| Compound | Space group | System | Theory | Remark | Result | experimental value |
|---|---|---|---|---|---|---|
| Ag6InSn | No. 225 | - | DFT-r2SCAN | - | ΔH_f 0.01 eV/atom | - |
| VMo | Imma | - | DFT-HSE06 | - | cell volume per atom 14.1 Å³/atom | - |
| Na2HfBr2I4 | No. 12 | - | DFT-PBEsol | - | ε_s 9.6 | - |
| CaYGaSi | Amm2 | - | DFT (LDA) | - | density of states within about 0.2 eV of the Fermi energy 0.646 states/eV per atom | - |
| GeSi5C5Sn | No. 156 | (0001) biaxial strain, ε = +1.6% | DFT-r2SCAN | - | density of states within about 0.4 eV of the Fermi energy 0.093 states/eV per atom; ⟨σ_∥⟩ (tension positive) 5.380 GPa | - |
| Sc2O3 (scandium oxide) | No. 12 | same cell size and shape as Ga2O3 | DFT-r2SCAN | doubtful: a control may not isolate what it is meant to, or may not be quite as described; without LO-TO splitting | top zone-centre optical mode 797 cm⁻¹ | unstrained Sc2O3 (Ia-3): highest zone-centre phonon = 669 cm⁻¹ (powder, Raman) |
| TaNb | Fd-3m | - | PET-OMat-S (machine-learned potential) | - | ΔH_f 0.01 eV/atom | - |
| Hf3Cu | P4/mmm | - | optPBE-vdW | - | ΔH_f -0.09 eV/atom | - |
| chalcopyrite-type zinc germanium phosphide | - | (110) biaxial strain, ε = -1% | SevenNet-0 (machine-learned potential) | - | lowest optical-branch frequency at the BZ center (negative for an imaginary mode) 87.52 cm⁻¹ | - |
| BaLaTe2 | No. 166 | (0001) biaxial strain, ε = -1% | SevenNet-0 (machine-learned potential) | - | elastic strain energy 0.927 meV/atom; ⟨σ_∥⟩ (tension positive) -0.380 GPa | - |
| CaTaNO2 | P4mm | - | DFT-PBEsol | - | effective mass of electrons 0.53 m_0 | - |
| 2H-chromium disulfide | - | - | DFT (LDA) | - | cell volume per atom 15.5 Å³/atom | - |
| V3GaO6 | No. 146 | same cell size and shape as ScV3O6 | PBEsol+DMFT | - | largest local d moment surviving at long times in the paramagnet 1.947 μB; highest instantaneous on-site magnetic moment of the d electrons 2.153 μB | - |
| Ni5Pb | No. 65 | - | DFT-HSE06 | doubtful: it relaxed to a cell whose proportions differ from the given one's by over 8% | cell volume per atom 13.3 Å³/atom | - |
| TiPtZn | P4mm | - | DFT-r2SCAN | - | theoretical density 11.49 g cm⁻³; mean nearest-neighbour (NN) spacing 2.706 Å; a 2.834 Å; lattice parameter c 11.09 Å; average distance from the Pt site to its first coordination shell 2.873 Å | - |
| In2SMoO8 | No. 65 | - | MACE-MPA-0 (machine-learned potential) | - | lowest optical-branch frequency at the BZ center (negative for an imaginary mode) 80.29 cm⁻¹ | - |